First-principles data

* HfTi2VO8 (space group P2, #3), ε_[010] = +1%, uniaxial: LDA mean atomic volume 12 Å^3/atom
* Th2Pd (space group I4/mcm): PBEsol mean atomic volume 25 Å^3/atom [measured: volume 26.55 Å³/atom (diffraction)]
* HfMo2N3 (space group C2/m, #12), ε_[010] = -1.6%, uniaxial: r2SCAN mean atomic volume 11 Å^3/atom
* Ba2YCu3O8 (space group P4/mmm), -3% biaxial strain in the (001) plane: SevenNet-l3i5 (machine-learned potential) mean atomic volume 12 Å^3/atom
* Ga5AlP6 (space group Cm), -1% uniaxial strain along [010]: GFN1-xTB (tight binding) mean atomic volume 22 Å^3/atom
* Li3N (space group P6/mmm): SevenNet-l3i5+D3(BJ) (machine-learned potential) mean atomic volume 11 Å^3/atom [measured: volume 11.36 Å³/atom (diffraction)]
* Ta2VTiSi4 (space group Pmm2, #25): LDA mean atomic volume 14 Å^3/atom
* Ga3Al3N5As (space group Cm, #8): PBEsol mean atomic volume 13 Å^3/atom
* B1 potassium fluoride, ε_[001] = +2%, uniaxial: PET-OMAD-S+D3(BJ) (machine-learned potential) mean atomic volume 18 Å^3/atom [measured: unstrained KF (Fm-3m): volume 19.11 Å³/atom (diffraction)]
* ordered W0.5Mo1.5N (space group C2/m, #12), under biaxial strain of -1% in the (010) plane: LDA mean atomic volume 12 Å^3/atom
* VMoCo2Si2 (space group P-4m2, #115), at 6 GPa: SevenNet-l3i5 (machine-learned potential) mean atomic volume 13 Å^3/atom
* ordered Sn0.25Ge0.5Si0.25O2 (space group Pmm2, #25): MACE-MPA-0 (machine-learned potential) mean atomic volume 10 Å^3/atom